DFT results

Si in Ia-3 by PBE (remark: doubtful) => shear modulus (Hill average) 66.18 GPa, Young's modulus (Hill average) 157.5 GPa, Poisson's ratio (Hill average) 0.190, Vickers hardness (empirical estimate) 9.993 GPa, longitudinal speed of sound in a polycrystal 8.268 km/s, transverse speed of sound in a polycrystal 5.115 km/s [measured: Si (Fd-3m): shear modulus 66.7 GPa (298 K, Voigt-Reuss-Hill average), microindentation hardness 11.27 GPa, transverse speed of sound 5.33 km/s; Si (cubic, Fd-3m): longitudinal speed of sound 9 km/s; Si (phase not stated): Young's modulus 170 GPa (polycrystal, 298 K, polysilicon, uncertainty 10 GPa), Poisson's ratio 0.22 (isotropic average)]
Na2TeO4 in Fddd by PBE => shear modulus (Hill average) 15.20 GPa, Young's modulus (Hill average) 39.33 GPa, Poisson's ratio (Hill average) 0.293, longitudinal speed of sound in a polycrystal 3.869 km/s, transverse speed of sound in a polycrystal 2.092 km/s
Rb6O2ClI in P4/mmm by MACE-MPA-0 (machine-learned potential) => shear modulus (Hill average) 11.39 GPa, Young's modulus (Hill average) 28.57 GPa, elastic constant C11 36.77 GPa, elastic constant C12 10.57 GPa, elastic constant C13 10.17 GPa, elastic constant C33 38.95 GPa
MgCdTe2 in I-42d by PBEsol => shear modulus (Hill average) 12.55 GPa, Young's modulus (Hill average) 33.99 GPa, elastic constant C11 48.60 GPa, elastic constant C12 33.80 GPa, elastic constant C13 33.65 GPa
Nb7Mo in Pm-3 by PET-MAD-S 1.6 (machine-learned potential) => shear modulus (Hill average) 48.94 GPa, Young's modulus (Hill average) 131.3 GPa, elastic constant C11 224.5 GPa, elastic constant C12 94.96 GPa, elastic constant C44 40.52 GPa, Poisson's ratio (Hill average) 0.342
Ag6InSn in P4/mmm by MACE-MPA-0 (machine-learned potential) => shear modulus (Hill average) 17.00 GPa, Young's modulus (Hill average) 47.03 GPa, elastic constant C11 94.44 GPa, elastic constant C12 46.85 GPa, elastic constant C13 60.13 GPa, elastic constant C33 80.51 GPa
zinc-blende GaSb in F-43m by PW91 => shear modulus (Hill average) 29.07 GPa, Young's modulus (Hill average) 72.16 GPa, elastic constant C11 73.92 GPa, elastic constant C12 32.76 GPa, elastic constant C44 36.63 GPa, Poisson's ratio (Hill average) 0.241 [measured: shear modulus 35.4 GPa (zincblende, isotropic polycrystal average), Young's modulus 76 GPa (sphalerite), C11 88.5 GPa (single crystal, 298 K, adiabatic), C12 40.33 GPa (cubic, single crystal, 298 K), C44 43.2 GPa (zinc blende, 300 K), Poisson's ratio 0.3 (sphalerite)]
SrMg2Bi2 in P-3m1 by LDA => shear modulus (Hill average) 26.05 GPa, Young's modulus (Hill average) 64.26 GPa, elastic constant C11 77.33 GPa, elastic constant C12 26.12 GPa, elastic constant C13 22.52 GPa
MgMnTe2 in Cm by MACE-MPA-0 (machine-learned potential) => shear modulus (Hill average) 11.92 GPa, Young's modulus (Hill average) 32.38 GPa, highest zone-centre vibration of the computed cell 239.3 cm⁻¹, Poisson's ratio (Hill average) 0.358, longitudinal speed of sound in a polycrystal 3.625 km/s, transverse speed of sound in a polycrystal 1.705 km/s
LiLaIn6 in P4/mmm by MACE-MPA-0 (machine-learned potential) => shear modulus (Hill average) 18.07 GPa, Young's modulus (Hill average) 46.62 GPa, elastic constant C11 56.71 GPa, elastic constant C12 26.87 GPa, elastic constant C13 27.36 GPa, elastic constant C33 56.48 GPa
TaWMo2As4 in Pmm2 by PET-MAD-S 1.6 (machine-learned potential) => shear modulus (Hill average) 114.2 GPa, Young's modulus (Hill average) 282.5 GPa, Poisson's ratio (Hill average) 0.237, longitudinal speed of sound in a polycrystal 5.540 km/s, transverse speed of sound in a polycrystal 3.254 km/s, elastic Debye temperature 422.0 K
ZrC in Fm-3m, fixed TaC cell by PET-MAD-S 1.6 (machine-learned potential) => shear modulus (Hill average) 217.9 GPa, Young's modulus (Hill average) 548.9 GPa, elastic constant C11 825.5 GPa, elastic constant C12 158.3 GPa, elastic constant C44 162.7 GPa [measured: unstrained ZrC (Fm-3m): shear modulus 162 GPa, C11 470 GPa (roughly, at room temperature, from phonon dispersion curves), C12 100 GPa (roughly, at room temperature, from phonon dispersion curves), C44 160 GPa (roughly, at room temperature, from phonon dispersion curves); unstrained ZrC (cubic, Fm-3m): Young's modulus 410 GPa]